Computed values

| Compound | Symmetry | Method | Average volume per atom [Å³ per atom] | observed |
|---|---|---|---|---|
| ZrAuAgZn | Imm2 | PET-OMat-S (machine-learned potential) | 18.0 | - |
| half-Heusler HfIrBi | - | r2SCAN meta-GGA | 22.0 | - |
| orthorhombic Li3Ti3Ir3Sn2Si | #44 | mBEEF | 14.3 | - |
| orthorhombic IrSn | #63 | HSE06 hybrid DFT | 19.2 | IrSn (P63/mmc): volume = 19.05 Å³/atom (diffraction) |
| rhombohedral Ti2AlN | #166 | SevenNet-0 (machine-learned potential) | 13.3 | - |
| hexagonal LiBa2AgP2 | #187 | r2SCAN meta-GGA | 25.8 | - |
| rhombohedral Rb4MgP2 | #166 | DFT (PBEsol) | 39.7 | - |
| SrLa2CSn | P4/mmm | DFT (PBEsol) | 27.8 | - |